r²SCAN predicts that Cu2SeTe in P-6m2 (-0.8% uniaxial strain along [0001]) has a volume of 18.7 Å³/atom.
r²SCAN predicts that trigonal In6SbAs2P3 in P31m has a volume of 28.1 Å³/atom.
RPBE gives rhombohedral NbHf3N4 in R-3m (biaxially strained by -2% in the (0001) plane) a volume of 11.5 Å³/atom.
rigid-ion Morse (force field) predicts that monoclinic TiSi2O6 in C2 (biaxially strained by -0.8% in the (001) plane) has a volume of 14.1 Å³/atom.
Experimentally, unstrained Pb2Ni3S2 (R-3m) has a volume of 17.51 Å³/atom (diffraction). SevenNet-l3i5 (machine-learned potential) gives rhombohedral Pb2Ni3S2 in R-3m (biaxially strained by +1.5% in the (0001) plane) a volume of 18.5 Å³/atom.
As measured, unstrained As (R-3m) has a volume of 21.30 Å³/atom (4 K, diffraction). PBE+D3(BJ) gives gray As (ε_[1-100] = -1.2%, uniaxial) a volume of 20.8 Å³/atom.
LDA gives trigonal ordered Sn0.25Si0.75 in P3m1 a volume of 23.0 Å³/atom.
PET-MAD-S 1.6 (machine-learned potential) gives W2Mo in Cmme (+1.2% biaxial strain in the (001) plane) a volume of 16.1 Å³/atom.
PET-OMat-S (machine-learned potential) predicts that monoclinic NiMgO2 in C2/m has a volume of 9.5 Å³/atom.
Experiment gives unstrained AlLaO3 (Pm-3m) a volume of 11.08 Å³/atom (diffraction). PW91 gives cubic AlLaO3 (ε_[111] = +1.6%, uniaxial) a volume of 11.2 Å³/atom.
PBE+D3(BJ) predicts that monoclinic ordered W0.5Mo0.5Te2 in P21/m (biaxially strained by +1.6% in the (001) plane) has a volume of 24.9 Å³/atom.
r²SCAN predicts that cubic Ga2MgN2F2 in F-43m has a volume of 12.0 Å³/atom.